- tetragonal K2CaZr(C2O4)4·8H2O in I-4, No. 82: r2SCAN+rVV10 calculated band gap 3.60 eV
- monoclinic Cs2PbCeSe4 in P2/m, No. 10: HSE06 calculated band gap 1.24 eV
- Sr2MnPd3Sb4 in P-4m2: HSE06 calculated band gap 0.00 eV
- Ca3Sn2N2 in P21/m: r2SCAN calculated band gap 0.00 eV
- ZnTi9S16 in Pc: HSE06 calculated band gap 0.68 eV
- rhombohedral Cu3VTeS3 in R3m, No. 160: HSE06 calculated band gap 1.64 eV
- La5Co2Zn2 in Cmce: r2SCAN calculated band gap 0.00 eV
- orthorhombic BaTi2O5 in Pnma, No. 62: HSE06 calculated band gap 4.54 eV; vs experimental value: BaTi2O5 (C2): band gap 3.4 eV (single crystal, optical absorption edge)
- triclinic La2MgMoO6 in P-1, No. 2: r2SCAN+U calculated band gap 1.56 eV
- tetragonal K2AgMgF6 in P4/mmm, No. 123: HSE06 calculated band gap 2.00 eV
- monoclinic La4SnBi2Se in P2/m, No. 10: HSE06 calculated band gap 0.00 eV
- NaMnRhSe3 in Cmcm: HSE06 calculated band gap 0.50 eV
- hexagonal Mg3(BO3)F3 in P63/m, No. 176: GW (G0W0@r2SCAN) calculated band gap 9.64 eV
- tetragonal Ca2Pd4As3 in I-4m2, No. 119: r2SCAN calculated band gap 0.00 eV
- orthorhombic Ni2RhCu in Pmmm, No. 47: HSE06 calculated band gap 0.00 eV
- monoclinic ErWO4Cl in C2/m, No. 12: HSE06 (remark: 4f levels left out) calculated band gap 4.45 eV